Calculated properties

- rhombohedral Tl₂CaTe₂ in R3̄m, no. 166: r²SCAN+rVV10 formation energy -0.94 eV per atom
- monoclinic CsBa₇Ge₃Bi in Pm, no. 6: r²SCAN+rVV10 formation energy -0.69 eV per atom
- orthorhombic CuGe₂N₃ in Imm2, no. 44: r²SCAN formation energy -0.02 eV per atom
- CeRu2Si2 in I4/mmm: GGA-PBE formation energy -0.86 eV per atom
- monoclinic zirconium dichloride in C2/m, no. 12: r²SCAN+D4 formation energy -1.90 eV per atom [experimental value: ZrCl2 (phase not stated): formation enthalpy = -502 kJ/mol, or -1.734 eV/atom (298.15 K)]
- rhombohedral RaZrF₆ in R3̄, no. 148: r²SCAN+rVV10 formation energy -4.16 eV per atom
- K2Ba2W3O12 in P1: r²SCAN formation energy -2.63 eV per atom
- trigonal SrBiRuO₆ in P3̄1m, no. 162: r²SCAN formation energy -1.55 eV per atom
- orthorhombic yttrium lithium fluoride in Cmcm, no. 63: GGA-PBE formation energy -3.65 eV per atom
- MgTa2Ni9 in P-3m1: GGA-PBEsol formation energy -0.32 eV per atom
- monoclinic KSb in P2₁/c, no. 14: r²SCAN formation energy -0.58 eV per atom [experimental value: formation enthalpy = -82.42 kJ/mol (298.15 K, National Bureau of Standards selected value)]
- Re2FeSi in Fm-3m: r²SCAN formation energy -0.10 eV per atom
- tetragonal Mo₂CrSi₆ in I4/mmm, no. 139: r²SCAN formation energy -0.39 eV per atom
- CoF2 in C2/m: r²SCAN+U formation energy -2.31 eV per atom [experimental value: CoF2 (tetragonal, P42/mnm): formation enthalpy = -671.5 kJ/mol (298 K)]
- Tl3YBr6 in P21/c: r²SCAN+rVV10 formation energy -1.43 eV per atom
- monoclinic MnFe₂B₃ in P2₁/c, no. 14: r²SCAN formation energy -0.32 eV per atom
- MnFeO3 in R-3: r²SCAN+U formation energy -1.80 eV per atom
- berlinite (AlPO4) in P3121: r²SCAN formation energy -2.86 eV per atom [experimental value: formation enthalpy = -1734 kJ/mol (298.15 K, HF solution calorimetry of Juza et al.)]
- CsFeSiO4 in Pna21: r²SCAN+U formation energy -2.45 eV per atom
- hexagonal GdReC₂ in P6₃/mmc, no. 194: r²SCAN formation energy -0.10 eV per atom
- Re8In2P in P4/mmm: r²SCAN formation energy 0.56 eV per atom
- tetragonal diindium triselenide in I4₁/amd, no. 141: r²SCAN+rVV10 formation energy -0.67 eV per atom [experimental value: In2Se3 (SOL-A): formation enthalpy = -78 kcal/mol (298 K)]
- monoclinic sodium ditungstate in C2/m, no. 12: GGA-PBE formation energy -2.17 eV per atom [experimental value: Na2W2O7 (Cmce): formation enthalpy = -574.8 kcal/mol, or -2.266 eV/atom (298 K)]
- Tc3Co3BP2 in P-62m: GGA-PBE formation energy -0.43 eV per atom
- ZnMnO3 in R-3: r²SCAN formation energy -1.89 eV per atom
- orthorhombic Sr₂CuBS₄ in Fddd, no. 70: GGA-PBE formation energy -1.15 eV per atom
- laitakarite (Bi₄Se₃): GGA-PBE formation energy -0.27 eV per atom
- AgCd in P213, no spin: r²SCAN formation energy -0.03 eV per atom [experimental value: AgCd (Pm-3m): formation enthalpy = -18 kJ/mol]
- VBr2 in Fd-3m: r²SCAN+U+rVV10 formation energy -1.21 eV per atom [experimental value: VBr2 (P-3m1): formation enthalpy = -87.3 kcal/mol (298 K)]
- monoclinic NaBi₂FeS₅ in P2/m, no. 10: r²SCAN formation energy -0.58 eV per atom
- K2TiTeO6 in Fm-3m: GGA-PBE formation energy -1.84 eV per atom
- hexagonal Cs₂MnVF₆ in P6̄m2, no. 187: r²SCAN+U formation energy -3.02 eV per atom